Simulation summary

Within rev-vdW-DF2, tin diselenide (SnSe2) [P-4m2] is found to have a mass density of 5.058 g/cc, a mean nearest-neighbor separation of 2.579 Å, an a of 3.935 Å, a lattice parameter c of 5.866 Å and an average of the 4 shortest interatomic distances from the Sn site of 2.579 Å. As measured, SnSe2 (trigonal, P-3m1) has a density of 6.01 g/cm³. Within r²SCAN, PtAgCu6 [P4/mmm] is found to have a D(E) averaged from about 0.2 eV below to about 0.2 eV above E_F of 0.251 states/eV per atom. Hf2ZrTi3N6 [C2/m] (at 3 GPa) was studied in HSEsol+SOC, where its average volume per atom equals 10 Å3/atom. Within HSE, RuPtCuAl [Pmmm] is found to have a D(E) averaged from about 0.2 eV below to about 0.2 eV above E_F of 0.594 states/eV per atom, a mean magnitude of the group velocity on the Fermi surface of 3.797 10⁵ m/s, a G_Hill of 84.66 GPa, a Young's modulus (Voigt–Reuss–Hill average) of 224.8 GPa, an isotropic Poisson ratio (VRH) of 0.328 and an isotropic aggregate V_P of 5.226 km/s. Within DFT-LDA, CuIn2 [P4/nmm] (remark: doubtful: it includes the strain energy of another functional's geometry) is found to have an enthalpy of formation of 0.1 eV/atom. TaGe2 [P6422] (on the lattice of TaSi2) was studied in GGA-PBEsol (remark: doubtful), where its D(E) averaged from about 0.2 eV below to about 0.2 eV above E_F equals 0.350 states/eV per atom. Within r²SCAN, Ba3Lu4O9 [R32] (-2% biaxial strain in the (0001) plane) (remark: doubtful: two programs disagree under PBEsol) is found to have an energy relative to the unstrained structure of 11.11 meV/atom. Zn2Sn2SbP3 [C2] was studied in PET-OMAD-S (machine-learned potential), where its bulk modulus B_0 equals 62 GPa. Within GGA-PBEsol, Ag2SrI4 [C2/m] is found to have an average ε_∞ of 4.469 and a long-wavelength index of refraction (isotropic average) of 2.114. Within GGA-PBEsol, Nb8Ni3Ru [C2/m] is found to have a D(E) averaged from about 0.4 eV below to about 0.4 eV above E_F of 0.979 states/eV per atom. Within GGA-PBEsol, Au2HgSiS3Te [Cm] (remark: doubtful: it relaxed to a cell whose proportions differ from the given one's by over 8%) is found to have a calculated bandgap energy of 0.1 eV. KLiTe [P-6m2] was studied in DFT-LDA, where its calculated bandgap energy equals 1.9 eV. Within r²SCAN, TiRh2Sn [Fmmm] is found to have a D(E) averaged from about 0.4 eV below to about 0.4 eV above E_F of 0.552 states/eV per atom. Within HSE, Sn4Ge2Si3C3 [Cm] is found to have an enthalpy of formation of 0.7 eV/atom. Within HSE, Li3MoO3F3 [R3] is found to have a calculated bandgap energy of 5.6 eV. Within GGA-PBEsol, infinite-layer SrCuO2 [P4/mmm] (remark: without LO-TO splitting) is found to have a highest phonon wavenumber at q = 0 (without LO–TO splitting) of 519 cm-1. When SrCuO2 (Cmcm) is measured, the highest zone-centre phonon is 580 cm⁻¹ (single crystal, polarized far-infrared reflectivity fit). Within r²SCAN, YVIr2Al [I-4m2] is found to have an average volume per atom of 18 Å3/atom. Within r²SCAN+D3(BJ)-ATM, Zr2TiS3H3I3 [Cm] is found to have a total (electronic + ionic) dielectric constant of 13. PbMnF6 [R-3] was studied in GGA-PBEsol, where its lowest optical-branch frequency at the BZ center (negative for an imaginary mode) equals 88.75 cm-1. Ag2CdGeS4 [I-4] (+2.25% biaxial strain in the (001) plane, other dimensions held) was studied in PBEsol+D3(BJ), where its calculated E_g (direct) equals 0.634 eV. Experiment gives unstrained Ag2CdGeS4 (orthorhombic, Pna2_1, Pna21) a band gap of 2.32 eV. tetragonal PTO (+1.5% uniaxial strain along [110]) was studied in r²SCAN, where its average volume per atom equals 13 Å3/atom. In the lab, unstrained PbTiO3 (P4mm) shows a volume of 12.66 Å³/atom (90 K, diffraction). Within GGA-PBEsol, TiCoAl2 [P4/mmm] is found to have a bulk modulus B_0 of 146 GPa. Within rVV10, BiSb3SeTe5 [Cm] is found to have a G_Hill of 19.90 GPa, a Young's modulus (Voigt–Reuss–Hill average) of 50.02 GPa, an ω_max(Γ) of the simulation cell of 156.7 cm-1, an energy relative to the composition-weighted average of Sb4SeTe5 and Bi4SeTe5 in their C2/m forms of 2.932 meV/atom and an isotropic Poisson ratio (VRH) of 0.257. B20 cobalt monosilicide was studied in GGA-PBEsol (remark: without LO-TO splitting), where its highest phonon wavenumber at q = 0 (without LO–TO splitting) equals 441 cm-1. In the lab, it shows a highest zone-centre phonon of 423.4 cm⁻¹ (B20 cubic, single crystal, 40 K, inelastic neutron scattering). Within PET-OMAD-S (machine-learned potential), In2VAsO8 [Amm2] is found to have an average volume per atom of 13 Å3/atom. Within rVV10, A15 vanadium-gallium is found to have an average volume per atom of 14 Å3/atom. Within HSE, CsRb2Br3F6 [C2/m] is found to have an enthalpy of formation of -1.8 eV/atom. Within r²SCAN, Mo2RuNi [Pmmm] is found to have an electron-phonon coupling strength λ of 0.677 and an electron mean free path λ (300 K) of 5.175 nm. BaSr3S4 [P4/mmm] was studied in evGW0@r²SCAN, where its calculated bandgap energy equals 4.1 eV. ZrFeRhGa [F-43m] (at 12 GPa) was studied in r²SCAN, where its lowest optical-branch frequency at the BZ center (negative for an imaginary mode) equals 213.2 cm-1. Within GGA-PBEsol, WRhPtNi [I-4m2] is found to have an average volume per atom of 14 Å3/atom. Within PET-MAD-S 1.6+D3(BJ) (machine-learned potential), titanium orthosilicate (TiSiO4) [Pnc2] is found to have an average volume per atom of 9 Å3/atom.